Simulation summary

We ran r²SCAN on CaV2O5 in Pmmn and found that its shear modulus is 49 GPa and its Young's modulus is 122 GPa.

We ran r²SCAN on BaBi₂O₄ in C2/m, #12 and found that its volume is 21.5 Å³ per atom.

In the lab, Co (Fm-3m) shows a density of 8.8 g/cm³ (fcc, 298 K) and a cohesive energy of 440 kJ/mol (fcc, heat of atomization at 298 K). We ran r²SCAN on Co in Fm-3m and found that its density is 9.03 g/cm³, its energy above competing phases is 6 meV/atom, its cohesive energy is 4.73 eV/atom and its states at Fermi level is 0.62 per eV per atom.

We ran r²SCAN on CsK₂Au₇ in Cmmm, #65 and found that its shear modulus is 14 GPa and its Young's modulus is 38 GPa.

We ran r²SCAN on MnIrO₄ in Cmmm, #65 and found that its largest atomic moment is 2.71 μB, its magnetisation is 0.40 T, its size of the spin polarisation at Fermi level is 65 % and its lead of parallel spins over the best other order is 17 meV per magnetic atom.

We ran r²SCAN on stillwellite-type BaBAsO₅ and found that its energy of formation is -2.40 eV per atom.

We ran r²SCAN+U on LuWO₄ in P2/c, #13 and found that its shear modulus is 75 GPa and its Young's modulus is 198 GPa.

When a (101)-oriented surface of orthorhombic Cd₂SnO₄ is calculated with r²SCAN+rVV10, the surface energy is 1.36 J/m².

We ran r²SCAN on Zn₂Sn₂As₃N in C2, #5 and found that its density is 5.81 g/cm³, its energy above competing phases is 92 meV/atom, its cohesive energy is 2.98 eV/atom and its states at Fermi level is 0.00 per eV per atom.

When Hf₂ZrN₄ in Cmcm, #63 is calculated with the RPA on formation and cohesion (on r²SCAN's orbitals) (remark: from hcp Zr), the formation energy by the RPA is -1.72 eV per atom.

We ran r²SCAN on a (102)-oriented surface of HfMoSi in Pnma, #62 and found that its surface energy is 2.71 J/m².

We ran r²SCAN on Li₂S₂O₇ in Pnma, #62 and found that its net moment is 0.00 μB per atom.

We ran r²SCAN on the (21-30) surface of NiAs-type PtBi in P63/mmc and found that its work function is 4.31 eV.

When MgFe₃O₅ in Cmcm, #63 is calculated with r²SCAN+U, the density is 5.04 g/cm³ and the energy above competing phases is 69 meV/atom.

When NbMoAl₆ in P4/mmm, #123 is calculated with r²SCAN, the volume is 15.3 Å³ per atom.

When TaMnP in Pnma, #62 is calculated with the RPA on a reaction (on r²SCAN's orbitals), the mean voltage with Li down to 0.05 V by the RPA is 0.46 V.

We ran r²SCAN+DMFT at 600 K, paramagnetic on Ca2CuNiN2 in Pmmm and found that its mass enhancement by DMFT is 1.32, its electronic heat capacity coefficient γ by DMFT, per formula unit is 6.1 mJ/(mol K²), its instantaneous local moment by DMFT is 0.988 μB, its lasting local moment by DMFT is 0.15 μB and its paramagnet's gap by DMFT is 0.0 eV.

When AgMgGaSe₃ in Cc, #9 is calculated with r²SCAN, the volume is 25.4 Å³ per atom.

When MgZnTeSe in R3m, #160 is calculated with r²SCAN+rVV10, the energy of formation is -0.97 eV per atom.

In experiments on MgV2O6 (C2/m), the volume is 11.28 Å³/atom (diffraction). We ran r²SCAN on brannerite-type MgV₂O₆ and found that its volume is 11.2 Å³ per atom.

We ran HSE on Bi12ZrO20 in I23 and found that its bulk modulus in HSE06 is 53 GPa, its shear modulus in HSE06 is 28 GPa and its Young's modulus in HSE06 is 71 GPa.

When CuGaSeS in Cc, #9 is calculated with r²SCAN, the net moment is 0.00 μB per atom.

We ran HSE on HgFe₂O₄ in Fd3̄m, #227 and found that its volume is 12.1 Å³ per atom.

We ran r²SCAN on a (0001)-oriented surface of hexagonal MnPtGa and found that its surface energy is 1.25 J/m².